Within HSE06 hybrid DFT, Co<sub>2</sub>CrRh<sub>3</sub>S<sub>8</sub> in R-3m is found to have a calculated least direct gap of 1.47 eV. TlAuS in Cmce was studied in r2SCAN meta-GGA, where its calculated least direct gap equals 0.94 eV. AgAuSiSe<sub>3</sub> in P2<sub>1</sub>/c was studied in HSE06 hybrid DFT, where its calculated least direct gap equals 2.03 eV. Within HSE06 hybrid DFT, orthorhombic germanium monoselenide is found to have a calculated least direct gap of 0.33 eV. Experiment gives it a smallest direct gap of 1.15 eV (single crystal, room-temperature absorption). Within r2SCANh, Li<sub>5</sub>Sc<sub>4</sub>NbRh<sub>4</sub>CdSn<sub>5</sub> in I-4 is found to have a calculated least direct gap of 0.99 eV, a calculated band gap with spin-orbit coupling of 0.89 eV, a density of 6.88 g/cm³ and an energy above competing phases of 102 meV/atom. Within HSE06 hybrid DFT, indium monosulfide (InS) in Pbca is found to have a calculated least direct gap of 2.53 eV. In the lab, InS (Pnnm) shows a smallest direct gap of 2.44 eV (single crystal, 300 K, optical measurements). ZnGaPS in R3m was studied in HSE06 hybrid DFT, where its calculated least direct gap equals 1.53 eV and its calculated band gap with spin-orbit coupling equals 1.49 eV. Within r2SCAN+rVV10, Tl4WO5 in P1 (no spin) is found to have a calculated least direct gap of 2.60 eV. HfGeS4 in Pnma was studied in HSEsol, where its calculated least direct gap equals 1.68 eV, its calculated band gap with spin-orbit coupling equals 1.68 eV, its density equals 3.81 g/cm³ and its energy above competing phases equals 92 meV/atom. Within HSEsol, CsCuZnTiS<sub>4</sub> in P2 is found to have a calculated least direct gap of 2.95 eV, a calculated band gap with spin-orbit coupling of 2.94 eV, a density of 3.27 g/cm³ and an energy above competing phases of 40 meV/atom. Cs<sub>2</sub>AuCdAlSiP<sub>4</sub> in P2 was studied in r2SCANh, where its calculated least direct gap equals 2.16 eV and its density equals 4.46 g/cm³. Within HSE06 hybrid DFT, AuGaSe<sub>2</sub> in Ibam is found to have a calculated least direct gap of 1.05 eV. Sn3Te2Se in P3m1 was studied in HSE06 hybrid DFT, where its calculated least direct gap equals 0.21 eV. Within r2SCAN meta-GGA, Si<sub>3</sub>Te<sub>5</sub>S in P2<sub>1</sub>/c is found to have a calculated least direct gap of 1.42 eV. CrN2 in P63/mmc was studied in HSE06 hybrid DFT, where its calculated least direct gap equals 0.72 eV. Ti<sub>2</sub>PoO<sub>6</sub> in P-1 was studied in HSE06 hybrid DFT, where its calculated least direct gap equals 3.98 eV, its calculated band gap with spin-orbit coupling equals 3.27 eV, its density equals 5.99 g/cm³ and its energy above competing phases equals -9 meV/atom.